GeTi2 (P4/nmm, #129) by GGA-PBEsol => ab-plane electron-phonon resistivity at 300 K 33.44 micro-ohm cm, phonon contribution to the c-axis resistivity at 300 K 81.94 micro-ohm cm, electron-phonon mass enhancement parameter λ 0.487, electron mean free path at 300 K 3.493 nm
CsLiO (P4/nmm, #129) by DFT-LDA => cell volume per atom 16.6 Å³/atom
NiSiZr (I4/mmm, #139) by DFT-LDA (remark: doubtful: it includes the strain energy of another functional's geometry) => E_form -0.90 eV/atom
stannite CdCu2SiTe4 (I-42m, #121), biaxially strained by +0.5% in the (001) plane by r²SCAN => frequency of the lowest Γ-point optical mode (negative values denote imaginary frequencies) 44.78 cm^-1
AuCu4Zr (F-43m, #216), biaxially strained by +1.6% in the (111) plane by PET-MAD-S 1.6 (machine-learned potential) => cell volume per atom 14.0 Å³/atom
CsSnCl3 (I4/mcm) by r²SCAN => frequency of the lowest Γ-point optical mode (negative values denote imaginary frequencies) -91.50 cm^-1
cuprite (Cu2O) by HSE => cell volume per atom 13.1 Å³/atom; vs expt.: volume 12.97 Å³/atom (diffraction)
AlPdTi (P63/mmc, #194), biaxially strained by -1% in the (0001) plane by GGA-PBEsol => frequency of the lowest Γ-point optical mode (negative values denote imaginary frequencies) -41.35 cm^-1
FeIr7 (Fm-3m) by PET-OMat-S (machine-learned potential) (remark: not the ground state) => E_form -0.03 eV/atom
Al2MoNi (P4/mmm, #123) by HSE (remark: doubtful: differences from other cells or methods may come from unequal k-meshes, smearings or other settings) => frequency of the lowest Γ-point optical mode (negative values denote imaginary frequencies) 135.2 cm^-1
AlYZr2 (P4/mmm, #123) by DFT-LDA (remark: doubtful) => average Fermi velocity 2.264 10⁵ m/s
HgTe2Zr (R-3m, #166), lattice parameters set to ZrHgSe2 values by AM05 => mean density of states in a window of roughly ±0.2 eV centred on EF 0.321 states/eV per atom, average Fermi velocity 5.681 10⁵ m/s